1. dimorphite (As4S3) (space group Pnma): LAK (remark: from a calculation that gave no moduli) elastic stiffness constant C11 12.9 GPa, elastic stiffness constant C12 7.2 GPa, elastic stiffness constant C13 8.5 GPa, elastic stiffness constant C33 8.5 GPa, elastic stiffness constant C44 6.8 GPa, elastic stiffness constant C66 6.3 GPa
2. B2 HfRu (space group Pm-3m): r²SCAN a 3.231 angstrom; vs measured: a = 3.225 Å (diffraction)